With r²SCAN, we obtain for Ag2TaAsO6 (space group R-3) a volume of 11 Å³ per atom.
Calculations on FePd2PtNi4 (space group P4mm) (+1.5% uniaxial strain along [001]) with MACE-MPA-0 (machine-learned potential) yield a volume of 13 Å³ per atom.
Experiment gives NiPtF6 (R-3) a volume of 12.00 Å³/atom (diffraction). With PBE, we obtain for NiPtF6 (space group R-3) a volume of 13 Å³ per atom.
Calculations on HfMn6Sn6 (space group P6/mmm) (collinear AFM, moments changing sign from one (10-11) plane to the next) with PBEsol yield a volume of 17 Å³ per atom.
Calculations on ordered ZrGe0.5Si1.5 (space group C2) with PBEsol yield a volume of 17 Å³ per atom.
Measurements on unstrained NbPO5 (Pnma) find a volume of 14.25 Å³/atom (diffraction). With PBEsol, we obtain for orthorhombic niobyl phosphate (space group Pnma) (uniaxially strained by +1% along [100]) a volume of 15 Å³ per atom.
When RbZnF3 (P63/mmc) is measured, the volume is 14.50 Å³/atom (diffraction). Calculations on cubic perovskite RbZnF3 (space group Pm-3m) with PBEsol yield a volume of 14 Å³ per atom.
Calculations on HfCoNiSi2 (space group Cmme) with PET-OMat-S (machine-learned potential) yield a volume of 13 Å³ per atom.
In the lab, NiTi (P21/m) shows a volume of 13.70 Å³/atom (diffraction). Calculations on B2 NiTi (space group Pm-3m) with PBEsol yield a volume of 13 Å³ per atom.
As measured, unstrained SnO (P4/nmm) has a volume of 17.48 Å³/atom (diffraction). With r2SCAN+rVV10, we obtain for tin(II) oxide (SnO) (space group Pmn21) (-3% (010) biaxial strain) a volume of 18 Å³ per atom.
Calculations on Ag2ZnIn2S5 (space group P3m1) with PBE+D3(BJ) yield a volume of 24 Å³ per atom.
Calculations on Ga2NCl (space group P-6m2) with rVV10 yield a volume of 21 Å³ per atom.
With PET-OMAD-S (machine-learned potential), we obtain for Zr3TiN4 (space group Imma) a volume of 11 Å³ per atom.
As measured, Al2Se3 (Cc) has a volume of 24.63 Å³/atom (diffraction). With PBEsol, we obtain for dialuminum triselenide (Al2Se3) (space group R3) a volume of 24 Å³ per atom.
With optB88-vdW, we obtain for ordered GeSe0.5Te0.5 (space group R-3m) a volume of 26 Å³ per atom.
Calculations on HgSnAsBi (space group R3m) with PBE yield a volume of 35 Å³ per atom.